Simulation summary

Within DFT-LDA, a nanosheet of palladium selenite (P2₁/m) (2 ML) is found to have a valence band maximum below the vacuum level of 5.42 eV.

A neutral nitrogen vacancy defect (next to 1 In, 3 Sc and 2 Y) in InSc₂Y₂N₅ (C2/m) (vs. pure elements, 30 atoms/cell) was studied in PET-OMat-S (machine-learned potential), where its defect formation enthalpy ΔHf equals 2.79 eV.

Within SCAN, the (001) surface of α-cristobalite GeO2 (P41212) (18.0 Å film) is found to have a theoretical minimum direct energy gap of 2.678 eV. In the lab, bulk GeO2 (rutile, P42/mnm) shows a band gap of 4.68 eV (10 K, optical absorption).

theta-CuAl₂(101) surface (I4/mcm) (film 9.4 angstroms in thickness) was studied in PBE+D4, where its work function φ equals 4.71 eV.

NbTi₂N₃(001) surface (I4/mmm) (film 12.9 angstroms in thickness) was studied in revPBE, where its DOS near EF (about ±0.2 eV) equals 0.481 states/eV per atom.

Within GGA-PBEsol, a neutral carbon vacancy defect (next to 3 Si and 1 Ta) in NbTaSi₂C₄ (P3m1) (vs. pure elements, 32 atoms/cell) is found to have a defect formation enthalpy ΔHf of 1.79 eV.

Within GGA-PBE, AlInAsSb(112̄0) surface (R3m) (film 6.5 angstroms in thickness) is found to have an EA of 4.68 eV.

Within rSCAN, Mn₂Cu₄SiGeS₈ (Pm) is found to have a magnetic moment of 0.62 μB/atom.

Within DFT-LDA, Pt substituting for Ir in C15 ScIr2 (Fd-3m) (6.25% Pt) is found to have a DOS near EF (about ±0.4 eV) of 0.782 states/eV per atom.

Within GGA-PBEsol, Ta substituting for Ti in a sheet of HfZrTiSe6 (1 in 4) is found to have a work function φ of 5.19 eV.

Within GGA-PBE, Sc₂Ge₄TaNbO₁₆ (C2) (remark: doubtful) is found to have a directionally averaged hole effective mass (harmonic mean) of 2.844 mₑ.

InScYN₃(010) surface (Imm2) (film 7.1 angstroms in thickness) was studied in GGA-PBEsol, where its valence band maximum below the vacuum level equals 3.79 eV.

A nanosheet of Bi₃SbTe₆ (Cm) (1-layer) was studied in PBE+D3 (remark: doubtful: it includes the strain energy of another functional's geometry), where its heat of formation equals -0.14 eV/atom.

Within HSE06 hybrid DFT, Ga substituting for Zn (site 2 of 5) in HgZn5SeTe5 (P3m1) (1 in 15) (remark: doubtful) is found to have a total spin magnetic moment of the cell of 0.500 μ_B and a largest local magnetic moment (spin contribution) of 0.125 μ_B.

Within PBE+D3(BJ), Te substituting for S (site 3 of 3) in HfSSe (P3m1) (1 in 12) is found to have a unit-cell parameter a of 3.674 Å, a c-axis length of 18.00 Å, a mean dopant–neighbour distance over the 3 closest atoms of 2.868 Å and a volume change per atom of 2.140 %.

Within GGA-PBEsol, Mg substituting for Ga in CuPt-ordered InGaSb2 (R3m) (1 in 7) is found to have a theoretical electronic gap between occupied and empty levels of 0.000 eV.

Within GGA-PBEsol, the (11-20) surface of SrSi2 (P-3m1) (4.0 Å film) is found to have a surface energy per unit area of 0.83 J/m2.

Within PET-OMat-S (machine-learned potential), CoFeCrScO₆ (R3) is found to have a second-order elastic constant C44 of 106.8 GPa, a Γ-point frequency of the computational cell's topmost phonon branch of 641.4 1/cm and a formation energy referenced to the R3 phases of Cr₂FeCoO₆ and Sc₂FeCoO₆ of -2.484 meV per atom.

Within GGA-PBEsol, GaIn₂AlAs₄ (P4̄2m) is found to have a Γ-point frequency of the computational cell's topmost phonon branch of 336.5 1/cm and a formation energy referenced to the P4̄3m phases of In₃GaAs₄ and Al₃GaAs₄ of 6.698 meV per atom.

Within MACE-MPA-0 (machine-learned potential), a neutral tellurium vacancy defect (6-fold site) in Nb₃Te₄ (P6₃/m) (28-atom simulation cell, Nb-rich chemical potentials) is found to have a defect formation enthalpy ΔHf of 2.09 eV.

Within GGA-PBE, ordered Sb₂Te₁.₅Se₁.₅(010) surface (Cm) (film 4.1 angstroms in thickness) is found to have an EA of 3.28 eV.

ordered Sn₀.₅Si₀.₅O₂(010) surface (Cmmm) (film 9.8 angstroms in thickness) was studied in r²SCAN+rVV10 (remark: doubtful: it includes the strain energy of another functional's geometry), where its surface energy per unit area equals 1.77 J/m2.

Sb₂InP₃(112̄0) surface (P6̄m2) (film 9.2 angstroms in thickness) was studied in r²SCAN+D3(BJ), where its work function φ equals 4.42 eV.

AlInPSb (Pmm2) was studied in GGA-PBE, where its unit-cell parameter a equals 4.249 Å, its cell length b equals 4.325 Å and its c-axis length equals 6.086 Å.

Ag substituting for Na in Na2Ta4O11 (R-3c) (1 in 4) was studied in r2SCAN meta-GGA, where its unit-cell parameter a equals 6.222 Å, its c-axis length equals 36.80 Å, its mean dopant–neighbour distance over the 7 closest atoms equals 2.644 Å and its volume change per atom equals 0.185 %.

InGa3Se4 (P3m1) was studied in r²SCAN+D3(BJ), where its unit-cell parameter a equals 3.817 Å and its c-axis length equals 16.26 Å.

HfGe (P3̄m1) was studied in DFT-LDA, where its DOS near EF (about ±0.4 eV) equals 0.660 states/eV per atom.

Within GGA-PBEsol, ordered InP₀.₅As₀.₅(110) surface (I4̄2d) (film 4.3 angstroms in thickness) is found to have an EA of 3.56 eV.

Within GGA-PBE, the neutral chlorine self-interstitial in vacancy-ordered double perovskite rubidium hexachlorotellurate (cell size N_atoms = 36) is found to have a total spin magnetic moment of the cell of 1 μ_B and a largest local magnetic moment (spin contribution) of 0.226 μ_B.

ilmenite cadmium metastannate(0001) surface (film 14.8 angstroms in thickness) was studied in DFT-LDA, where its ⟨dNN⟩ equals 2.068 Å, its film thickness measured between the outermost atomic centers equals 12.78 Å and its minimum distance between any two atoms equals 2.024 Å.

Within PET-MAD-S 1.6 (machine-learned potential), ordered In₀.₄Ga₀.₆N (C2) is found to have a bulk elastic modulus of 166 GPa.

Within GGA-PBEsol, LaSr(112̄0) surface (P6̄m2) (film 5.8 angstroms in thickness) is found to have a DOS near EF (about ±0.2 eV) of 1.152 states/eV per atom.